Simulation summary

HSE06 hybrid DFT predicts that tetragonal PbAu2S2 [No. 141] has a calculated Eg (direct) of 1.80 eV.
HSE06 hybrid DFT predicts that KSc2InSe4 [P2/m] has a calculated Eg (direct) of 1.25 eV.
r2SCAN meta-GGA gives LiMn2O3 [Cmc21] a calculated Eg (direct) of 0.46 eV.
r2SCAN meta-GGA gives BaPtSe3 [P63/mmc] a calculated Eg (direct) of 0.74 eV.
r2SCAN+D4 predicts that orthorhombic LaBi3O4Te2 [No. 63] has a calculated Eg (direct) of 1.42 eV.
HSE06 hybrid DFT predicts that tetragonal ZnBeGe2N4 [No. 111] has a calculated Eg (direct) of 3.57 eV.
r2SCAN meta-GGA gives YAB (YAl3(BO3)4) [R32] a calculated Eg (direct) of 6.16 eV. In the lab, it shows an optical gap of 7.5 eV (ultraviolet transmission cutoff).
r2SCANh gives BaPb2WO6 [R3] a calculated Eg (direct) of 3.46 eV, a theoretical density of 8.56 g/cc and an energy above the convex hull of competing phases of 96 meV atom⁻¹.